Calculated properties

Q: What does LAK give for Ti3W3Al2C4 [P3m1] (+1.6% uniaxial strain along [0001], other dimensions held)?
A: The DOS within ~0.4 eV of EF is 0.377 states/eV per atom.

Q: What does DFT-r2SCAN give for PtCoIr2Si2 [P3m1]?
A: The DOS within ~0.4 eV of EF is 0.402 states/eV per atom, the spin polarization ratio near the Fermi energy is -19.77 % and the largest local spin magnetic moment μ_spin is 1.824 μ_B.

Task: estimate the BEEF-vdW result for Te3As4 [R-3m] (-1.5% uniaxial strain parallel to [0001]) (remark: doubtful: the k-mesh, or the interpolation on it, may be too coarse).
Answer: DOS within ~0.4 eV of EF 0.198 states/eV per atom

Task: estimate the DFT-HSE06 result for GaIn3Zn2Mg12 [P-6] ((10-10)-plane biaxial strain: +1%).
Answer: DOS within ~0.4 eV of EF 0.345 states/eV per atom, ΔE vs. the undeformed cell 1.312 meV/atom and mean in-plane stress (negative in compression) 0.848 GPa

Task: estimate the rVV10 result for C10H4Sb2S2 [P2_1/c].
Answer: DOS within ~0.4 eV of EF 0.103 states/eV per atom

Task: estimate the DFT-r2SCAN result for Co4Nb3TaP4 [Pm] (+2.25% shear deformation between [100] and [001]).
Answer: DOS within ~0.4 eV of EF 0.671 states/eV per atom, ΔE vs. the undeformed cell 2.597 meV/atom and τ_shear 2.974 GPa

Task: estimate the SOGGA result for PtNiNb [Pma2] (lattice parameters set to NbCuNi values).
Answer: DOS within ~0.4 eV of EF 1.063 states/eV per atom

Task: estimate the DFT-r2SCAN result for Ag10AlCd [C2/m] (-2.25% biaxial strain in the (010) plane).
Answer: DOS within ~0.4 eV of EF 0.264 states/eV per atom and mean in-plane stress (negative in compression) -3.239 GPa

Q: What does DFT-PBEsol give for Ti5Co6Ta [Cmmm] (at 10 GPa)?
A: The DOS within ~0.4 eV of EF is 1.230 states/eV per atom, the spin polarization ratio near the Fermi energy is 2.56 % and the largest local spin magnetic moment μ_spin is 0.463 μ_B.

Task: estimate the DFT-PBEsol result for ordered Sc4.5Al1.5N [P-3m1] (at 4 GPa) (remark: doubtful: the average over energy may be far from the value at the Fermi level itself, and can even change the other way).
Answer: DOS within ~0.4 eV of EF 0.726 states/eV per atom

Q: What does DFT-PBEsol give for Ir2CoMn13 [P4/mmm] (remark: doubtful)?
A: The DOS within ~0.4 eV of EF is 1.074 states/eV per atom, the spin polarization ratio near the Fermi energy is -1.71 % and the largest local spin magnetic moment μ_spin is 2.096 μ_B.

Q: What does DFT-PBEsol give for AlB2-type CrB2 (-1% uniaxial strain parallel to [0001])?
A: The DOS within ~0.4 eV of EF is 0.668 states/eV per atom, the largest local spin magnetic moment μ_spin is 1.095 μ_B, the ΔE vs. the undeformed cell is 0.887 meV/atom and the axial stress under uniaxial loading (tensile positive) is -3.523 GPa.
When unstrained CrB2 (hexagonal C32 (AlB2-type), P6/mmm) is measured, the ordered moment is 0.5 μB (single crystal, for Cr, neutron scattering).

Q: What does AM05 give for SrPd4O8 [R-3m] (+3% biaxial strain in the (0001) plane) (remark: doubtful: the average over energy may be far from the value at the Fermi level itself, and can even change the other way)?
A: The DOS within ~0.4 eV of EF is 0.744 states/eV per atom.

Task: estimate the DFT-HSE06 result for NbHf4Se5Te5 [P3m1].
Answer: DOS within ~0.4 eV of EF 0.183 states/eV per atom

Q: What does HISS give for Zn4Cu4ScYSr2 [C2/m]?
A: The DOS within ~0.4 eV of EF is 0.620 states/eV per atom.

Q: What does DFT-r2SCAN give for Sc6PSb5 [C2/m] (on the lattice of Sc6PAs5)?
A: The DOS within ~0.4 eV of EF is 0.179 states/eV per atom.

Task: estimate the DFT (LDA) result for Ga5OsU [P4/mmm] ((100)-plane biaxial strain: +3%).
Answer: DOS within ~0.4 eV of EF 0.874 states/eV per atom, largest local spin magnetic moment μ_spin 1.483 μ_B, ΔE vs. the undeformed cell 24.58 meV/atom and mean in-plane stress (negative in compression) 7.088 GPa

Q: What does DFT-r2SCAN give for In6PBi2Sb3 [Cm] (+2% uniaxial strain parallel to [001])?
A: The DOS within ~0.4 eV of EF is 0.074 states/eV per atom, the ΔE vs. the undeformed cell is 2.216 meV/atom and the axial stress under uniaxial loading (tensile positive) is 1.057 GPa.

Task: estimate the DFT-PBEsol result for L10 PtCo [P4/mmm] (spin spiral, turn angle 120°).
Answer: DOS within ~0.4 eV of EF 1.826 states/eV per atom and largest local spin magnetic moment μ_spin 1.475 μ_B
Experimentally, PtCo (P4/mmm) has an ordered moment of 1.7 μB (for Co, on a powder).

Task: estimate the DFT-HSE06 result for Sc4SbTe3 [Pmmm].
Answer: DOS within ~0.4 eV of EF 0.494 states/eV per atom

Q: What does TASK give for Fe2Cu2Sr3O5Se2 [I4/mmm]?
A: The DOS within ~0.4 eV of EF is 0.145 states/eV per atom, the spin polarization ratio near the Fermi energy is -62.48 % and the largest local spin magnetic moment μ_spin is 4.144 μ_B.
In experiments on Fe2Cu2Sr3O5Se2 (I4/mmm), the ordered moment is 3.6 μB (for Fe, 2 K, neutron powder diffraction).

Task: estimate the PBEsol+SOC result for Sn2VTaSe8 [P-1].
Answer: DOS within ~0.4 eV of EF 0.460 states/eV per atom, largest local spin magnetic moment μ_spin 1.397 μ_B and maximum absolute local orbital moment 0.025 μ_B

Task: estimate the DFT-r2SCAN result for Ag3Mn [P4/mmm] (+3.6% shear deformation between [110] and [001]).
Answer: DOS within ~0.4 eV of EF 0.407 states/eV per atom and largest local spin magnetic moment μ_spin 4.271 μ_B

Task: estimate the AM05+SOC result for Co6TaHf2Sc3 [Cmmm].
Answer: DOS within ~0.4 eV of EF 0.874 states/eV per atom, largest local spin magnetic moment μ_spin 0.624 μ_B and maximum absolute local orbital moment 0.048 μ_B

Q: What does DFT-PBEsol give for MnCoPd2Pt8 [I4mm]?
A: The DOS within ~0.4 eV of EF is 1.333 states/eV per atom, the spin polarization ratio near the Fermi energy is 0.43 % and the largest local spin magnetic moment μ_spin is 3.338 μ_B.

Q: What does PBEsol+SOC give for GeSi3C3Sn [P3m1] (uniaxial ε_[0001] = -3%, ε⊥ = 0)?
A: The DOS within ~0.4 eV of EF is 0.113 states/eV per atom.

Task: estimate the SG4 result for BiAg8Ca2Sb [P-4m2] (+6.75% shear deformation between [100] and [001]).
Answer: DOS within ~0.4 eV of EF 0.341 states/eV per atom

Task: estimate the DFT-PBEsol result for Pt4UB [P6/mmm].
Answer: DOS within ~0.4 eV of EF 1.428 states/eV per atom, spin polarization ratio near the Fermi energy 75.04 % and largest local spin magnetic moment μ_spin 2.056 μ_B

Q: What does DFT-r2SCAN give for Mo2C [Pbcn]?
A: The DOS within ~0.4 eV of EF is 0.544 states/eV per atom.

Task: estimate the DFT-r2SCAN result for HgNa [Pmma] (4 GPa, relaxed from Cmcm).
Answer: DOS within ~0.4 eV of EF 0.363 states/eV per atom and enthalpy relative to the Pmma phase 0.790 meV/atom

Q: What does v2-sregTM give for GaPt2Cr [P4/mmm]?
A: The DOS within ~0.4 eV of EF is 0.383 states/eV per atom and the largest local spin magnetic moment μ_spin is 3.387 μ_B.

Task: estimate the DFT-r2SCAN result for Co3PdPt2 [Amm2] (no spin).
Answer: DOS within ~0.4 eV of EF 2.283 states/eV per atom